Relaxed structures from a DFT study of W on Si's site in Si (Fd-3m)

They can include metastable forms, forms that only their symmetry keeps from distorting, and reference structures, such as a clean host or a free molecule. Many lattices were held, and may come from another functional.

A supercell with the defect (63 Si and 1 W atoms, charge -1, net moment 1 μB), relaxed in r2SCAN:
64
Lattice="0 0 10.8796 0 -10.8796 0 10.8796 0 0" pbc="T T T"
W 0.68 -10.2 0.679
Si 6.12 -10.2 0.68
Si 3.409 -7.465 0.673
Si 8.831 -7.465 0.688
Si 0.68 -4.76 0.68
Si 6.12 -4.76 0.68
Si 3.409 -2.055 0.688
Si 8.831 -2.055 0.672
Si 4.759 -8.836 2.035
Si 2.038 -6.121 2.039
Si 7.474 -6.106 2.038
Si 4.766 -3.413 2.038
Si 10.201 -3.399 2.039
Si 7.481 -0.684 2.035
Si 10.164 -8.822 2.075
Si 2.075 -0.697 2.075
Si 3.411 -10.188 3.411
Si 8.829 -10.211 3.411
Si 0.671 -7.465 3.409
Si 6.123 -7.481 3.396
Si 3.398 -4.765 3.398
Si 8.842 -4.754 3.399
Si 0.689 -2.054 3.409
Si 6.117 -2.038 3.396
Si 2.035 -8.835 4.759
Si 7.476 -8.844 4.764
Si 4.76 -6.124 4.76
Si 10.201 -6.106 4.766
Si 2.038 -3.413 4.766
Si 7.48 -3.396 4.76
Si 4.763 -0.675 4.764
Si 10.205 -0.684 4.759
Si 0.68 -10.2 6.12
Si 6.12 -10.2 6.12
Si 3.395 -7.481 6.123
Si 8.844 -7.481 6.117
Si 0.68 -4.76 6.12
Si 6.12 -4.76 6.12
Si 3.395 -2.038 6.117
Si 8.844 -2.038 6.123
Si 4.763 -8.844 7.476
Si 10.205 -8.835 7.481
Si 2.038 -6.106 7.473
Si 7.48 -6.124 7.48
Si 4.76 -3.396 7.48
Si 10.201 -3.414 7.473
Si 2.034 -0.684 7.481
Si 7.476 -0.675 7.476
Si 3.411 -10.211 8.829
Si 8.829 -10.188 8.829
Si 0.689 -7.464 8.831
Si 6.117 -7.482 8.845
Si 3.398 -4.754 8.842
Si 8.841 -4.765 8.841
Si 0.671 -2.055 8.83
Si 6.123 -2.038 8.845
Si 2.075 -8.822 10.165
Si 7.481 -8.835 10.205
Si 4.766 -6.107 10.202
Si 10.201 -6.121 10.201
Si 2.039 -3.399 10.201
Si 7.474 -3.413 10.202
Si 4.759 -0.684 10.205
Si 10.164 -0.698 10.165

A supercell with the defect (215 Si and 1 W atoms, charge -1, net moment 1 μB), relaxed in r2SCAN:
216
Lattice="0 0 16.3194 0 -16.3194 0 16.3194 0 0" pbc="T T T"
W 0.68 -15.64 0.68
Si 6.115 -15.64 0.68
Si 11.565 -15.64 0.68
Si 3.411 -12.901 0.673
Si 8.84 -12.92 0.68
Si 14.269 -12.901 0.687
Si 0.68 -10.199 0.68
Si 6.13 -10.19 0.679
Si 11.55 -10.19 0.68
Si 3.401 -7.48 0.68
Si 8.84 -7.48 0.68
Si 14.278 -7.48 0.68
Si 0.68 -4.761 0.68
Si 6.13 -4.77 0.68
Si 11.55 -4.77 0.679
Si 3.411 -2.059 0.687
Si 14.269 -2.059 0.673
Si 8.84 -2.04 0.68
Si 4.755 -14.275 2.035
Si 10.202 -14.28 2.039
Si 2.039 -11.557 2.039
Si 7.48 -11.558 2.04
Si 12.908 -11.542 2.036
Si 4.761 -8.839 2.041
Si 10.195 -8.835 2.04
Si 15.639 -8.839 2.04
Si 2.04 -6.12 2.04
Si 7.484 -6.124 2.04
Si 12.918 -6.12 2.041
Si 4.771 -3.417 2.036
Si 10.199 -3.401 2.04
Si 15.64 -3.401 2.039
Si 7.477 -0.679 2.039
Si 12.924 -0.684 2.035
Si 15.603 -14.257 2.076
Si 2.075 -0.702 2.076
Si 14.269 -15.65 3.411
Si 3.411 -15.629 3.411
Si 8.84 -15.64 3.399
Si 0.673 -12.901 3.41
Si 6.118 -12.921 3.395
Si 11.564 -12.919 3.398
Si 3.397 -10.201 3.397
Si 8.841 -10.2 3.4
Si 14.279 -10.197 3.401
Si 0.68 -7.48 3.401
Si 6.121 -7.481 3.4
Si 11.559 -7.479 3.4
Si 3.401 -4.763 3.401
Si 8.839 -4.76 3.4
Si 14.283 -4.759 3.397
Si 0.687 -2.059 3.41
Si 6.116 -2.04 3.398
Si 11.562 -2.039 3.395
Si 2.034 -14.275 4.756
Si 7.479 -14.278 4.759
Si 12.913 -14.285 4.766
Si 4.757 -11.561 4.758
Si 10.201 -11.561 4.759
Si 15.643 -11.542 4.772
Si 2.041 -8.839 4.761
Si 7.48 -8.841 4.76
Si 12.919 -8.838 4.761
Si 4.76 -6.121 4.761
Si 10.199 -6.118 4.76
Si 15.638 -6.12 4.761
Si 2.036 -3.417 4.772
Si 7.477 -3.398 4.759
Si 12.922 -3.398 4.758
Si 4.766 -0.674 4.766
Si 10.2 -0.681 4.759
Si 15.645 -0.684 4.756
Si 0.68 -15.64 6.114
Si 6.125 -15.639 6.125
Si 11.554 -15.64 6.125
Si 3.396 -12.921 6.117
Si 8.84 -12.92 6.119
Si 14.282 -12.919 6.116
Si 0.68 -10.19 6.129
Si 6.118 -10.202 6.118
Si 11.561 -10.201 6.119
Si 3.4 -7.481 6.121
Si 8.84 -7.48 6.119
Si 14.279 -7.479 6.121
Si 0.681 -4.77 6.129
Si 6.119 -4.759 6.119
Si 11.562 -4.758 6.118
Si 3.398 -2.04 6.116
Si 8.84 -2.04 6.119
Si 14.284 -2.039 6.117
Si 4.758 -14.278 7.479
Si 10.197 -14.279 7.482
Si 15.64 -14.28 7.477
Si 2.04 -11.558 7.481
Si 7.479 -11.56 7.479
Si 12.921 -11.561 7.478
Si 4.76 -8.841 7.48
Si 10.2 -8.84 7.48
Si 15.639 -8.835 7.485
Si 2.04 -6.124 7.485
Si 7.479 -6.119 7.48
Si 12.919 -6.118 7.48
Si 4.758 -3.398 7.478
Si 10.2 -3.399 7.479
Si 15.639 -3.401 7.481
Si 2.039 -0.679 7.477
Si 7.482 -0.68 7.482
Si 12.92 -0.681 7.479
Si 3.399 -15.64 8.839
Si 8.84 -15.64 8.839
Si 14.281 -15.64 8.839
Si 0.68 -12.92 8.839
Si 6.119 -12.92 8.84
Si 11.561 -12.92 8.839
Si 3.4 -10.2 8.84
Si 8.84 -10.2 8.839
Si 14.28 -10.2 8.838
Si 0.68 -7.48 8.839
Si 6.12 -7.48 8.839
Si 11.56 -7.48 8.839
Si 3.4 -4.76 8.838
Si 8.84 -4.76 8.839
Si 14.28 -4.76 8.84
Si 0.68 -2.04 8.839
Si 6.119 -2.04 8.839
Si 11.561 -2.04 8.84
Si 2.039 -14.28 10.202
Si 7.482 -14.279 10.197
Si 12.92 -14.278 10.2
Si 4.758 -11.561 10.202
Si 10.2 -11.56 10.201
Si 15.639 -11.558 10.199
Si 2.04 -8.835 10.195
Si 7.479 -8.84 10.2
Si 12.919 -8.841 10.2
Si 4.76 -6.118 10.2
Si 10.2 -6.119 10.2
Si 15.639 -6.124 10.195
Si 2.04 -3.401 10.199
Si 7.479 -3.399 10.201
Si 12.921 -3.398 10.202
Si 4.758 -0.681 10.2
Si 10.197 -0.68 10.197
Si 15.64 -0.679 10.202
Si 0.681 -10.19 11.55
Si 0.68 -4.77 11.55
Si 0.68 -15.64 11.565
Si 6.125 -15.64 11.554
Si 11.554 -15.639 11.554
Si 3.398 -12.919 11.563
Si 8.84 -12.92 11.56
Si 14.284 -12.921 11.562
Si 6.119 -10.201 11.56
Si 11.562 -10.202 11.561
Si 3.4 -7.479 11.558
Si 8.84 -7.48 11.56
Si 14.279 -7.481 11.558
Si 6.118 -4.758 11.561
Si 11.561 -4.759 11.56
Si 3.396 -2.039 11.562
Si 8.84 -2.04 11.56
Si 14.282 -2.04 11.563
Si 4.766 -14.285 12.913
Si 10.2 -14.278 12.921
Si 15.645 -14.275 12.924
Si 7.477 -11.561 12.921
Si 12.922 -11.561 12.922
Si 2.036 -11.542 12.908
Si 4.76 -8.838 12.919
Si 10.199 -8.841 12.92
Si 15.638 -8.839 12.918
Si 2.041 -6.12 12.918
Si 7.48 -6.118 12.92
Si 12.919 -6.121 12.919
Si 4.757 -3.398 12.922
Si 10.201 -3.398 12.921
Si 15.643 -3.417 12.908
Si 2.034 -0.684 12.924
Si 7.479 -0.681 12.921
Si 12.913 -0.674 12.913
Si 3.411 -15.65 14.268
Si 8.84 -15.64 14.28
Si 14.269 -15.629 14.268
Si 0.687 -12.901 14.269
Si 6.116 -12.919 14.281
Si 11.562 -12.921 14.284
Si 3.401 -10.197 14.278
Si 8.839 -10.2 14.279
Si 14.283 -10.201 14.282
Si 0.68 -7.48 14.278
Si 6.121 -7.479 14.279
Si 11.559 -7.481 14.279
Si 3.397 -4.759 14.282
Si 8.841 -4.76 14.279
Si 14.279 -4.763 14.278
Si 0.673 -2.059 14.269
Si 6.118 -2.039 14.284
Si 11.564 -2.04 14.281
Si 2.075 -14.257 15.604
Si 7.477 -14.28 15.641
Si 12.924 -14.275 15.645
Si 10.199 -11.558 15.639
Si 15.64 -11.557 15.641
Si 4.771 -11.542 15.643
Si 2.04 -8.839 15.64
Si 7.484 -8.835 15.639
Si 12.918 -8.839 15.639
Si 4.761 -6.12 15.639
Si 10.195 -6.124 15.639
Si 15.639 -6.12 15.64
Si 2.039 -3.401 15.641
Si 7.48 -3.401 15.639
Si 12.908 -3.417 15.643
Si 4.755 -0.684 15.645
Si 10.202 -0.679 15.641
Si 15.603 -0.702 15.604

A supercell with the defect (63 Si and 1 W atoms, charge -1, net moment 1 μB), relaxed in HSE06 with r2SCAN's correction to the forces for the k-mesh:
64
Lattice="0 0 10.8634 0 -10.8634 0 10.8634 0 0" pbc="T T T"
W 0.681 -10.183 0.677
Si 6.111 -10.185 0.678
Si 3.404 -7.454 0.669
Si 8.819 -7.455 0.689
Si 0.68 -4.754 0.678
Si 6.111 -4.754 0.678
Si 3.404 -2.053 0.687
Si 8.818 -2.052 0.668
Si 4.75 -8.82 2.032
Si 2.033 -6.112 2.037
Si 7.462 -6.096 2.036
Si 4.757 -3.408 2.035
Si 10.185 -3.391 2.036
Si 7.469 -0.683 2.032
Si 10.147 -8.81 2.073
Si 2.071 -0.694 2.072
Si 3.407 -10.172 3.405
Si 8.816 -10.198 3.406
Si 0.668 -7.455 3.403
Si 6.115 -7.471 3.389
Si 3.394 -4.76 3.392
Si 8.829 -4.747 3.392
Si 0.69 -2.052 3.403
Si 6.108 -2.036 3.389
Si 2.03 -8.82 4.752
Si 7.464 -8.831 4.758
Si 4.752 -6.115 4.754
Si 10.185 -6.096 4.76
Si 2.035 -3.408 4.76
Si 7.467 -3.389 4.754
Si 4.755 -0.673 4.757
Si 10.189 -0.683 4.752
Si 0.68 -10.185 6.11
Si 6.112 -10.186 6.11
Si 3.391 -7.472 6.113
Si 8.832 -7.471 6.106
Si 0.68 -4.754 6.11
Si 6.111 -4.754 6.11
Si 3.391 -2.036 6.106
Si 8.832 -2.036 6.113
Si 4.756 -8.831 7.465
Si 10.19 -8.82 7.471
Si 2.035 -6.096 7.463
Si 7.467 -6.115 7.47
Si 4.752 -3.388 7.47
Si 10.186 -3.408 7.464
Si 2.03 -0.683 7.471
Si 7.465 -0.673 7.466
Si 3.408 -10.199 8.813
Si 8.817 -10.172 8.815
Si 0.69 -7.454 8.817
Si 6.108 -7.472 8.83
Si 8.829 -4.76 8.827
Si 3.394 -4.748 8.827
Si 0.67 -2.053 8.817
Si 6.115 -2.036 8.831
Si 2.073 -8.811 10.148
Si 7.47 -8.82 10.192
Si 4.758 -6.097 10.187
Si 10.185 -6.112 10.187
Si 2.034 -3.392 10.187
Si 7.462 -3.408 10.187
Si 4.75 -0.683 10.191
Si 10.149 -0.694 10.151

A supercell with the defect (63 Si and 1 W atoms, charge -1, net moment 1 μB), relaxed in PBEsol with r2SCAN's correction to the forces for the k-mesh:
64
Lattice="0 0 10.8716 0 -10.8716 0 10.8716 0 0" pbc="T T T"
W 0.722 -10.108 0.642
Si 6.115 -10.196 0.677
Si 3.409 -7.472 0.694
Si 8.806 -7.465 0.677
Si 0.678 -4.76 0.681
Si 6.101 -4.752 0.682
Si 8.809 -2.064 0.69
Si 3.384 -2.025 0.677
Si 4.751 -8.846 2.044
Si 2.029 -6.119 2.041
Si 7.453 -6.106 2.039
Si 4.75 -3.38 2.034
Si 10.187 -3.402 2.043
Si 7.466 -0.681 2.041
Si 10.171 -8.793 2.058
Si 1.986 -0.705 2.056
Si 3.393 -10.222 3.392
Si 8.841 -10.204 3.389
Si 0.681 -7.465 3.424
Si 6.111 -7.486 3.394
Si 3.395 -4.755 3.386
Si 8.831 -4.767 3.399
Si 0.668 -2.065 3.423
Si 6.109 -2.035 3.404
Si 7.484 -8.839 4.746
Si 4.753 -6.113 4.75
Si 2.043 -8.844 4.752
Si 10.191 -6.105 4.778
Si 2.042 -3.409 4.773
Si 7.472 -3.397 4.759
Si 4.759 -0.671 4.769
Si 10.189 -0.68 4.764
Si 0.682 -10.195 6.115
Si 6.137 -10.196 6.094
Si 3.395 -7.479 6.104
Si 8.836 -7.486 6.119
Si 0.677 -4.751 6.131
Si 6.114 -4.761 6.116
Si 3.397 -2.038 6.12
Si 8.827 -2.035 6.122
Si 4.799 -8.821 7.432
Si 10.186 -8.846 7.479
Si 2.032 -6.118 7.469
Si 7.481 -6.113 7.477
Si 4.752 -3.4 7.479
Si 10.197 -3.378 7.483
Si 2.039 -0.674 7.477
Si 7.461 -0.672 7.472
Si 3.459 -10.191 8.771
Si 8.838 -10.221 8.837
Si 0.664 -7.471 8.82
Si 6.126 -7.478 8.835
Si 3.393 -4.768 8.837
Si 8.844 -4.754 8.835
Si 0.681 -2.022 8.849
Si 6.11 -2.038 8.833
Si 2.132 -8.794 10.095
Si 7.478 -8.843 10.187
Si 4.761 -6.118 10.199
Si 10.189 -6.119 10.201
Si 2.037 -3.397 10.194
Si 7.458 -3.408 10.189
Si 4.754 -0.674 10.191
Si 10.175 -0.699 10.248
